First-principles data

In7AlAs8 (space group Pmm2); DFT (r2SCAN); lattice constant a 4.281 Å; lattice constant b 8.566 Å; lattice constant c 12.09 Å
CaZrFe4Si4 (space group #123), aluminum on the silicon site (5-fold site), site fraction 1/16; DFT-PBEsol (remark: doubtful: the cells may be in different spin or electronic states, so their differences needn't come from the stated change); lattice constant a 3.827 Å; lattice constant c 9.695 Å; change in volume per atom 0.710 %
Ti4Al3 (space group Cmmm); DFT (r2SCAN); lattice constant a 5.148 Å; lattice constant b 8.910 Å; lattice constant c 4.935 Å; density 3.996 g/cm³; mean distance to the nearest neighbour 2.573 Å; mean distance from Al to its 12 nearest neighbours 2.784 Å
NbNi14Zn (space group #123), ruthenium on the nickel site (site 4 of 5), site fraction 1/28; DFT (r2SCAN); lattice constant a 5.019 Å; lattice constant c 7.107 Å; mean distance from the doped site to its 12 nearest neighbours 2.572 Å; change in volume per atom 1.302 %
ScCuGe (space group #189), indium on the germanium site (next to 6 Cu and 3 Sc), doped with 5.56% indium; DFT (r2SCAN); lattice constant a 6.508 Å; lattice constant c 3.985 Å; mean distance from the doped site to its 9 nearest neighbours 2.713 Å; change in volume per atom 0.886 %
Mn2RuSn (space group F-43m); DFT-PBEsol (remark: doubtful); lattice constant a 6.071 Å; density 9.784 g/cm³; mean distance to the nearest neighbour 2.629 Å; shortest distance between two atoms 2.629 Å
TiWMoCo5 (space group #38); DFT-PBEsol; lattice constant a 4.145 Å; lattice constant b 5.179 Å; lattice constant c 8.877 Å; density 10.85 g/cm³; mean distance to the nearest neighbour 2.459 Å; mean distance from Mo to its 12 nearest neighbours 2.582 Å
cubic Laves phase YCo2 (space group #227), strontium on the yttrium site, doped with 12.5% strontium; DFT-PBEsol; lattice constant a 7.089 Å; mean distance from the doped site to its 16 nearest neighbours 3.013 Å; change in volume per atom 1.226 %
ZrMnFeP2 (space group #119), titanium on the zirconium site, site fraction 1/5; DFT (r2SCAN); lattice constant a 3.767 Å; lattice constant c 8.978 Å; mean distance from the doped site to its 16 nearest neighbours 2.906 Å; change in volume per atom -0.993 %
Sr6AuN (space group #12), sulfur on the nitrogen site, site fraction 1/4; DFT (r2SCAN); lattice constant a 7.392 Å; lattice constant b 12.78 Å; lattice constant c 7.265 Å; mean distance from the doped site to its 6 nearest neighbours 2.994 Å; change in volume per atom 2.889 %
Hf2CoNiSi2Ge2 (space group #6); DFT (r2SCAN); lattice constant a 5.535 Å; lattice constant b 3.784 Å; lattice constant c 6.232 Å; density 9.517 g/cm³; mean distance to the nearest neighbour 2.423 Å; mean distance from Si to its 3 nearest neighbours 2.301 Å
Mn5Si3-type Zr5Si3 (space group #193), silver on the zirconium site (8-fold site), site fraction 1/20; DFT (r2SCAN); lattice constant a 7.979 Å; lattice constant c 5.571 Å; mean distance from the doped site to its 8 nearest neighbours 2.844 Å; change in volume per atom -0.428 %
Tl2AlF5 (space group #63), lead on the thallium site, site fraction 1/8; hybrid DFT (HSE06); lattice constant a 9.000 Å; lattice constant b 9.012 Å; lattice constant c 7.470 Å; mean distance from the doped site to its 10 nearest neighbours 3.184 Å; change in volume per atom -0.449 %
TaTiMo2Al12 (space group #69), gallium on the aluminum site (next to 8 Al and 4 Mo), site fraction 1/24; DFT (r2SCAN); lattice constant a 7.596 Å; lattice constant b 7.607 Å; lattice constant c 16.82 Å; mean distance from the doped site to its 12 nearest neighbours 2.787 Å; change in volume per atom 0.035 %
RbPS3 (space group #71); DFT (r2SCAN); lattice constant a 7.028 Å; lattice constant b 8.631 Å; lattice constant c 9.340 Å; vs experiment: a = 6.953 Å (single crystal, 223 K, single-crystal X-ray diffraction, on the paper's own axes)
Nb5C4N (space group #166); DFT (r2SCAN); lattice constant a 3.158 Å; lattice constant c 38.77 Å
Cs3KAg2Sb2 (space group Pm); DFT (r2SCAN); lattice constant a 6.767 Å; lattice constant b 6.659 Å; lattice constant c 7.519 Å
WRu6Al5 (space group #65); DFT (r2SCAN); lattice constant a 4.256 Å; lattice constant b 12.71 Å; lattice constant c 6.004 Å; density 9.457 g/cm³; mean distance to the nearest neighbour 2.587 Å; shortest distance between two atoms 2.577 Å
CaLaAuZn (space group #216); DFT (r2SCAN); lattice constant a 7.393 Å; density 7.254 g/cm³; mean distance to the nearest neighbour 3.201 Å; shortest distance between two atoms 3.201 Å
Y2ScZr3N6 (space group #12); DFT (r2SCAN); lattice constant a 5.701 Å; lattice constant b 9.876 Å; lattice constant c 5.737 Å
Pd12AuSn3 (space group P4/mmm); DFT (r2SCAN); lattice constant a 4.002 Å; lattice constant c 15.89 Å
ThPbI6 (space group #163); hybrid DFT (HSE06); lattice constant a 7.798 Å; lattice constant c 14.26 Å
BaSnO3 (space group #74), indium on the tin site, site fraction 1/6; DFT-PBEsol; lattice constant a 5.863 Å; lattice constant b 8.284 Å; lattice constant c 5.859 Å; mean distance from the doped site to its 6 nearest neighbours 2.135 Å; change in volume per atom 1.546 %
InGaTe3 (space group #14), zinc on the gallium site, site fraction 1/8; DFT (r2SCAN); lattice constant a 7.481 Å; lattice constant b 8.234 Å; lattice constant c 13.45 Å; mean distance from the doped site to its 4 nearest neighbours 2.668 Å; change in volume per atom -0.083 %
SrNiO3 (space group #186); hybrid DFT (HSE06); lattice constant a 5.399 Å; lattice constant c 4.775 Å; density 5.352 g/cm³; mean distance to the nearest neighbour 1.997 Å; shortest distance between two atoms 1.840 Å
TiNb3 (space group #225), scandium on the titanium site, site fraction 1/8; DFT (r2SCAN); lattice constant a 6.591 Å; mean distance from the doped site to its 8 nearest neighbours 2.921 Å; change in volume per atom 0.898 %
MgAuP (space group P3m1); DFT-PBEsol; lattice constant a 4.118 Å; lattice constant c 8.078 Å; density 7.063 g/cm³; mean distance to the nearest neighbour 2.470 Å; shortest distance between two atoms 2.323 Å
Li2MgGeS4 (space group #82), gallium on the germanium site, site fraction 1/5; DFT (r2SCAN); lattice constant a 5.632 Å; lattice constant c 10.56 Å; mean distance from the doped site to its 4 nearest neighbours 2.278 Å; change in volume per atom 0.085 %
BaScCuSe3 (space group #63); DFT (r2SCAN); lattice constant a 4.061 Å; lattice constant b 13.93 Å; lattice constant c 10.25 Å
ScIrCoSn (space group F-43m); DFT (r2SCAN); lattice constant a 6.352 Å; density 10.75 g/cm³; mean distance to the nearest neighbour 2.750 Å; shortest distance between two atoms 2.750 Å
SiSn (space group Pm), Bi substituting for Sn (site 3 of 6), 1 in 12; DFT (r2SCAN); lattice constant a 7.388 Å; lattice constant b 4.254 Å; lattice constant c 10.45 Å; mean distance from the doped site to its 4 nearest neighbours 2.822 Å; change in volume per atom 1.081 %
Y8P4Se3 (space group C2/m); DFT (r2SCAN); lattice constant a 11.35 Å; lattice constant b 11.37 Å; lattice constant c 8.027 Å